Calculated properties

At the vdW-DF-C09 level, cubic perovskite BaMoO3 (remark: doubtful: the k-mesh, or the interpolation on it, may be too coarse) shows a DOS near EF (about ±0.2 eV) of 0.375 states/eV per atom.

According to PBE+D3(BJ), α-SnO (space group P4/nmm, tetragonal) has a lattice parameter a of 3.838 angstrom, a length of lattice vector c of 4.746 angstrom, a density of 6.400 g/cm^3, a mean nearest-neighbor separation of 2.243 angstrom, a smallest first-neighbour distance of oxygen of 2.243 angstrom and a longest center-to-vertex distance in the O coordination polyhedron of 2.243 angstrom. Experimentally, it has a = 3.802, c = 4.836 Å (litharge type (B10), 299 K) and a density of 6.45 g/cm³ (given as specific gravity).

At the PBE level, tetragonal Hg2WO4 (space group I4/mmm, tetragonal) shows a cell volume per atom of 15.7 Å3/atom.

At the r2SCAN level, W2V5N7 (space group P-6m2) shows a cell volume per atom of 9.1 Å3/atom.

According to LDA, tetragonal RbCuScN2 (space group P-4m2, tetragonal) has a DOS near EF (about ±0.2 eV) of 0.453 states/eV per atom, a spin polarisation of the electronic states near the Fermi level of 23.61 % and a largest on-site spin moment of 0.226 Bohr magnetons.

According to r2SCAN, natrite (Na2CO3) has a lattice parameter a of 8.813 angstrom, a unit cell dimension b of 5.276 angstrom, a length of lattice vector c of 5.951 angstrom, a density of 2.612 g/cm^3, a mean nearest-neighbor separation of 1.663 angstrom and an angle between the a and c axes of the conventional cell of 103.1 °. In experiments on it, a = 8.92, b = 5.245, c = 6.05 Å (single crystal, 295 K, single-crystal X-ray diffraction, on the paper's own axes) and the density is 2.5 g/cm³ (powder, 298 K, approximate value).

According to HSE06@PBE, orthorhombic Sr3As4 (space group Fdd2, orthorhombic) has a theoretical minimum direct band gap of 1.395 eV.

At the PBE0+D3(BJ) level, monoclinic ScYTa2O8 (space group C2, monoclinic) shows a theoretical minimum direct band gap of 6.365 eV.

At the PBEsol level, monoclinic KLiTa2O6 (space group C2, monoclinic) shows a smallest first-neighbour distance of potassium of 2.612 angstrom and a longest center-to-vertex distance in the K coordination polyhedron of 3.273 angstrom.

At the PBEsol level, tetragonal TiHfCN (space group P4/mmm, tetragonal) (+2% (001) biaxial strain) (remark: without LO-TO splitting) shows an ω_max(Γ) of 662 cm^-1.

At the rev-vdW-DF2 level, trigonal W2SSeTe2 (space group P3m1, trigonal) (at 0.5 GPa) shows a theoretical minimum direct band gap of 1.125 eV.

According to r2SCAN+rVV10, Nb2RuC (space group P63/mmc) has a DOS near EF (about ±0.2 eV) of 0.609 states/eV per atom.

According to PBEsol, YAl3N4 (space group Pm) has a theoretical band gap of 2.14 eV.

According to PET-MAD-S 1.6 (machine-learned potential), tetragonal InBP2 (space group P-4m2, tetragonal) has a polycrystalline shear modulus in the Voigt-Reuss-Hill approximation of 58.02 GPa, a VRH Young's modulus of 146.3 GPa, a C11 of 175.9 GPa, a C12 of 45.43 GPa, a C13 of 69.35 GPa and a C33 of 205.0 GPa.

According to revPBE+U, tetragonal Re2MoO9 (space group P4/mmm, tetragonal) has a DOS near EF (about ±0.4 eV) of 0.189 states/eV per atom.

According to PBEsol, anatase (TiO2) (+3% (001) biaxial strain, out-of-plane dimension fixed) has a theoretical band gap of 1.94 eV. When unstrained TiO2 (I41/amd) is measured, the band gap is 3.4 eV.

According to SevenNet-0 (machine-learned potential), cubic LaFeS3 (space group Pm-3m, cubic) has a polycrystalline shear modulus in the Voigt-Reuss-Hill approximation of 20.12 GPa, a VRH Young's modulus of 55.89 GPa, a C11 of 115.5 GPa, a C12 of 68.23 GPa and a C44 of 18.08 GPa.

According to PBE, cubic TmAu (space group Pm-3m, cubic) has a density of 12.91 g/cm^3, a mean nearest-neighbor separation of 3.126 angstrom, a lattice parameter a of 3.610 angstrom and an average of the 8 shortest interatomic distances from the Au site of 3.126 angstrom. In experiments on TmAu (Pm-3m), a = 3.516 Å (CsCl type, 298 K).

At the PBE level, Ca3CdF8 (space group Cmmm) (-1% uniaxial strain along [001]) shows a lattice parameter a of 7.842 angstrom, a unit cell dimension b of 11.04 angstrom, a length of lattice vector c of 3.855 angstrom, a density of 3.828 g/cm^3, a mean nearest-neighbor separation of 2.374 angstrom and a smallest first-neighbour distance of calcium of 2.373 angstrom.

At the PBEsol level, trigonal Cu2InGaO4 (space group P-3m1, trigonal) (at 3 GPa) shows a lowest q = 0 optical phonon frequency ν_opt (minus sign if imaginary) of 36.00 cm^-1.

At the PBE level, orthorhombic GaAlSbBi (space group Pmm2, orthorhombic) shows an enthalpy of formation of -0.05 eV per atom.

At the PET-OMat-S (machine-learned potential) level, rhombohedral Cd5S3Se2 (space group R3m, rhombohedral) shows a cell volume per atom of 27.6 Å3/atom.

At the PBEsol level, KScHf2O6 (space group Amm2) shows a cell volume per atom of 13.5 Å3/atom.

According to PBEsol, tetragonal AgIn3 (space group I4/mmm, tetragonal) has a DOS near EF (about ±0.2 eV) of 0.427 states/eV per atom and a mean magnitude of the group velocity on the Fermi surface of 12.53 10⁵ m/s.